DFT results

BaLuF₅ (No. 15) by HSE => calculated least direct gap 8.30 eV
NaU₂Cl₆ (No. 147) by r²SCAN+rVV10 => density 5.53 g/cm³, energy above competing phases 97 meV/atom, cohesive energy 4.46 eV/atom, states at Fermi level 0.87 per eV per atom
ReMnGe₃ (No. 116) by r²SCAN => largest atomic moment 2.94 μB, magnetisation 0.30 T, size of the spin polarisation at Fermi level 100 %, lead of parallel spins over the best other order 125 meV per magnetic atom
K₂FeF₅ (No. 12) by r²SCAN => density 3.21 g/cm³, energy above competing phases -21 meV/atom, cohesive energy 4.26 eV/atom [experiment: K2FeF5 (orthorhombic, Pn2_1a, Pna21): density = 3.16 g/cm³ (measured density)]
NpHg (No. 123) by GGA-PBE => net magnetic moment 0.00 μB per atom
Ba₄Bi₂S (No. 122) by GGA-PBE => volume 40.9 Å³ per atom
BaAgAs (No. 194) by GGA-PBE => volume 28.3 Å³ per atom [experiment: volume = 27.32 Å³/atom (diffraction)]
Li₂FeAgAs₂ (No. 115) by r²SCAN => calculated band gap 0.00 eV